crystal & symmetry & system & theory & remark & result & expt. \\
\hline
BaGeF$_{6}$ & R-3 & - & DFT-PBEsol & - & mean clamped-ion dielectric constant 2.149; directionally averaged long-wavelength refractive index 1.466; birefringence n$_{∥}$ − n$_{⊥}$ relative to the optic axis 0.007 & - \\
Tl2MgSiTe4 & I-42m & - & DFT-PBEsol & - & enthalpy of formation -0.36 eV atom⁻¹ & - \\
ZnLiRbO$_{2}$ & P3m1 & - & DFT (LDA) & - & effective mass of electrons 0.26 m₀ & - \\
In4Ga2P3As3 & P3m1 & at 2 GPa & r²SCAN50 & - & calculated energy band gap 3.19 eV & - \\
AlGa$_{2}$P$_{3}$ & Pmm2 & - & PET-OMAD-S (machine-learned potential) & - & atomic volume 20.2 Å3/atom & - \\
HfSiO$_{4}$ & I4$_{1}$/amd & biaxially strained by +3% in the (001) plane, cell otherwise fixed & DFT-PBEsol & - & strain energy 26.67 meV per atom; average in-plane stress (tensile positive) 12.03 GPa & - \\
Sn$_{3}$Sc$_{2}$LuO$_{6}$ & C2/m & - & SevenNet-l3i5 (machine-learned potential) & - & incompressibility 113 GPa & - \\
AuAgTa$_{2}$Zr$_{2}$ & P4mm & - & EAM (force field) & doubtful: it relaxed to a cell whose proportions differ from the given one's by over 8% & highest phonon frequency at q = 0 for the cell used in the calculation 179.7 cm⁻¹; formation energy referenced to the P4/nmm phases of ZrTaAg and ZrTaAu -4.533 meV per atom & - \\
TaTi$_{2}$Si$_{3}$ & Pmmm & - & DFT (r2SCAN) & - & enthalpy of formation -0.38 eV atom⁻¹ & - \\
InCuLa & P6$_{3}$/mmc & - & DFT-PBEsol & - & single-crystal elastic constant C33 46.19 GPa; single-crystal elastic constant C44 28.78 GPa; polarization-averaged intraband plasma energy 4.586 eV; Drude ħω_p (ab-plane component) 3.980 eV; unscreened plasma frequency along c 5.606 eV; orientation-averaged ρλ product 11.51 10⁻¹⁶ Ω m² & - \\
YNaSSe & R3m & - & hybrid DFT (HSE06) & - & calculated energy band gap 2.84 eV & - \\
AlInPdBa & R3m & - & hybrid DFT (HSE06) & - & enthalpy of formation -0.60 eV atom⁻¹ & - \\
TaCuAg$_{2}$Te$_{4}$ & P-42m & pressure: 1.5 GPa & r²SCANh & - & calculated minimum direct band gap 2.288 eV & - \\
CdMgS$_{2}$ & P3m1 & [1-100] axis strained uniaxially by -3% & PBEsol on HSE06 bands with spin–orbit coupling & - & one-third of the trace of the electron mobility tensor at 300 K 265.1 cm²/Vs; μ$_{n}$ (∥ stress, 300 K) 263.6 cm²/Vs; electron mobility μ$_{e}$ at 300 K averaged over directions normal to the stress axis 265.9 cm²/Vs; direction-averaged hole drift mobility at 300 K 24.89 cm²/Vs; hole mobility along the stress direction at 300 K 49.58 cm²/Vs; average μ$_{h}$ normal to the stress axis at 300 K 12.54 cm²/Vs & - \\
monoclinic Ga$_{2}$O$_{3}$ & - & [010] axis strained uniaxially by +2% & LAK & - & calculated minimum direct band gap 3.245 eV & unstrained Ga2O3 (β, C2/m): smallest direct gap = 4.9 eV (ARPES) \\
ZnS & P6$_{2}$22 & - & optB86b-vdW & - & atomic volume 17.9 Å3/atom & ZnS (16-layer polytype, P63mc): volume = 19.78 Å³/atom (diffraction) \\